Simulation summary

Calculations on tetragonal PbTiO₃ with SCAN yield a volume per atom of 13.1 Å³/atom. Experiment gives it a volume of 12.66 Å³/atom (90 K, diffraction).
Calculations on wurtzite MgO [P63mc] (-2.4% uniaxial strain along [1-100]) with GGA-PBE yield a total energy per atom referenced to zero strain of 2.666 meV per atom and a uniaxial normal stress (compression negative) of -2.868 GPa.
Calculations on CuAu-ordered GaAlN₂ (biaxially strained by +2% in the (001) plane) with GGA-PBE yield a strain perpendicular to the (001) plane of -2.187 %.
Calculations on WMo₃S₅Se₃ [Cm] (biaxially strained by +1.6% in the (100) plane) with PBE+D3(BJ) yield a calculated Eg (direct) of 1.369 eV.